Calculated properties

| Crystal | Symmetry | Case | observed | Functional | Remark | Result |
|---|---|---|---|---|---|---|
| (11-20) VCrCsCl6 surface | #149 | d_slab = 12.4 Å | - | r²SCAN | - | maximum site-projected spin moment 3.231 μB |
| nickel(II) orthosilicate spinel | - | - | Ni2SiO4 (Pnma): ordered moment = 2.03 μB (for Ni, 2 K, neutron powder diffraction) | r²SCAN+rVV10 | - | maximum site-projected spin moment 1.659 μB |
| GdRuO4 | P21/c | - | - | HSE06 | not the ground state | maximum site-projected spin moment 6.928 μB |
| Sr2LaNbN4 | Pmn21 | neutral Nb vacancy, 32-atom cell | - | LAK | doubtful: differences from other cells or methods may come from unequal k-meshes, smearings or other settings | maximum site-projected spin moment 1.110 μB |
| Mg16PSe15 | Imm2 | - | - | PBEsol | - | maximum site-projected spin moment 0.438 μB |
| CsLiFeS2 | Cmme | - | - | PBEsol | - | maximum site-projected spin moment 3.191 μB |
| rutile germania | #136 | substitutional Ta impurity at the Ge site, 1/8 substitution | - | r²SCAN+D3(BJ)-ATM | doubtful: differences from other cells or methods may come from unequal k-meshes, smearings or other settings | maximum site-projected spin moment 0.419 μB |
| (11-20) CrFrSe2 surface | #160 | d_slab = 3.9 Å | - | PBEsol | - | maximum site-projected spin moment 2.957 μB |
| ordered Hf0.5Ti3.5AlN3 | #156 | substitutional C impurity at the N site (site 2 of 6), with 4.17% carbon | - | r²SCAN | - | maximum site-projected spin moment 0.071 μB |
| Ba2BiTaO6 | R-3 | La substituting for Ta, 1 in 4 | - | mTASK | - | maximum site-projected spin moment 0.217 μB |
| CrCl3 (chromium trichloride) | - | atomically thin sheet | - | PBEsol+SOC | - | maximum site-projected spin moment 2.836 μB; maximum on-site orbital magnetic moment (absolute value) 0.020 μB |
| Pt6Cs12CP11 | #1 | - | - | PBEsol | - | maximum site-projected spin moment 0.165 μB |
| ordered Cd4.5Zn6.5AlO12 | #143 | well-separated dopants | - | LDA | - | maximum site-projected spin moment 0.000 μB |
| (001) clinopyroxene FeNaGe2O6 surface | - | d_slab = 5.3 Å | - | PBEsol | not the ground state | maximum site-projected spin moment 3.666 μB |
| (001) Ni5Pt6Mn surface | #10 | d_slab = 12.9 Å | - | HISS | - | maximum site-projected spin moment 4.281 μB |
| alpha-Cu3V2O8 | P-1 | Si substituting for V, 1 in 4 | - | r²SCAN | - | maximum site-projected spin moment 0.695 μB |